Formula	Space group	Case	Theory	Remark	Result	experimental value
PtAgCuAl	Pmmm	+1% biaxial strain in the (001) plane	PBE+SOC	-	density of electronic states g(E) within roughly 0.2 eV on either side of the Fermi level 0.379 states/eV per atom; average band velocity magnitude at E_F 6.666 10⁵ m/s	-
rock salt erbium monosulfide	-	-	DFT-PBE	not the ground state	density of electronic states g(E) within roughly 0.2 eV on either side of the Fermi level 3.610 states/eV per atom; average band velocity magnitude at E_F 0.606 10⁵ m/s; spin polarization near E_F -94.40 %; maximum atom-resolved spin moment 2.311 μB	-
ZrTiN2	R-3m, rhombohedral	-3.6% biaxial strain in the (0001) plane	DFT-PBE	-	density of electronic states g(E) within roughly 0.2 eV on either side of the Fermi level 0.368 states/eV per atom; energy difference ΔE with respect to the unstrained lattice 41.46 meV/atom; mean in-plane stress σ_∥ (positive = tensile) -17.50 GPa	-
Hf2VNbN4	P-6m2, hexagonal	-	DFT-r2SCAN	-	ΔE_f -1.53 eV atom⁻¹	-
VSSe	P3m1	+1.6% biaxial strain in the (0001) plane	PBE+D3(BJ)	-	density of electronic states g(E) within roughly 0.2 eV on either side of the Fermi level 0.601 states/eV per atom; spin polarization near E_F 2.17 %; maximum atom-resolved spin moment 0.606 μB; energy difference ΔE with respect to the unstrained lattice 3.836 meV/atom; mean in-plane stress σ_∥ (positive = tensile) 2.244 GPa	-
Ag2In	P6_3/mmc, hexagonal	-	DFT-PBEsol	-	ΔE_f -0.02 eV atom⁻¹	-
B3InN2As2	P3m1	-	PET-OMAD-S (machine-learned potential)	-	ΔE_f 0.11 eV atom⁻¹	-
LuSi2TaO8	I-4	+1.2% biaxial strain in the (001) plane	DFT-PBE	-	unit-cell edge length a 4.800 angstrom; lattice constant c 10.49 angstrom; theoretical density 7.421 g/cc; ⟨d_NN⟩ 1.755 angstrom; shortest center-to-vertex distance in the O coordination polyhedron 1.672 angstrom; distance from O to its farthest first-shell neighbor 1.679 angstrom	-
TiTaWSi6	P2, monoclinic	-1.5% uniaxial strain along [001]	PET-OMat-S (machine-learned potential)	-	energy difference ΔE with respect to the unstrained lattice 3.376 meV/atom; uniaxial normal stress (compression negative) -5.223 GPa	-
SrCaScReO6	F-43m, cubic	-	DFT-PBEsol	-	unit-cell edge length a 7.933 angstrom; theoretical density 6.052 g/cc; ⟨d_NN⟩ 2.114 angstrom	-
SnGe2Te3	Cm, monoclinic	-3% biaxial strain in the (100) plane	DFT-PBE	-	theoretical VBM–CBM gap 0.20 eV	-
LiCuS	F-43m	at 4 GPa	GW (G0W0 from PBE)	-	theoretical minimum direct energy gap 1.673 eV	-
SiGeO4	P21	-	rSCAN	-	electron band mass 0.53 m_e	-
HfWO5	I4mm	at 4.5 GPa	DFT-PBE	-	mean atomic volume 19.0 Å³/atom	-
β-trilithium vanadate	-	-	DFT-PBEsol	-	ΔE_f -2.42 eV atom⁻¹	-
aluminum monophosphide	P-6m2, hexagonal	at 2 GPa	DFT (LDA)	-	density of electronic states g(E) within roughly 0.2 eV on either side of the Fermi level 0.315 states/eV per atom; average band velocity magnitude at E_F 11.41 10⁵ m/s; enthalpy difference with respect to the P63/mmc structure -231.9 meV/atom	-
In2GaP3	Imm2, orthorhombic	+0.75% uniaxial strain along [100]	DFT (LDA)	-	reciprocal of the direction-averaged inverse hole effective mass 0.151 m_e; energy difference ΔE with respect to the unstrained lattice 0.393 meV/atom; uniaxial normal stress (compression negative) 0.767 GPa	-
AlBN2	R3m	-1% biaxial strain in the (0001) plane	DFT-r2SCAN	-	out-of-plane strain normal to (0001) 0.288 %	-
Ge2SbScSe5	-	sheet	DFT-PBE	-	theoretical minimum direct energy gap 0.732 eV	-
orthorhombic iridium monosilicide	-	-	DFT-PBEsol	-	mean atomic volume 14.0 Å³/atom	volume 13.99 Å³/atom (diffraction)
Ta2IrAl	Pmmm, orthorhombic	-	DFT-PBEsol	-	density of electronic states g(E) within roughly 0.2 eV on either side of the Fermi level 0.627 states/eV per atom; average band velocity magnitude at E_F 4.153 10⁵ m/s	-
zinc blende SiGe	-	-	B3LYP	-	theoretical minimum direct energy gap 2.967 eV	-
Ba2SrSeO6	R-3	-	DFT-PBEsol	doubtful	reciprocal of the direction-averaged inverse hole effective mass 1.897 m_e	-
K2NiO2	I4/mmm	-1.2% biaxial strain in the (001) plane	DFT-PBEsol	without LO-TO splitting	highest phonon wavenumber at q = 0 (without LO–TO splitting) 828 cm-1	-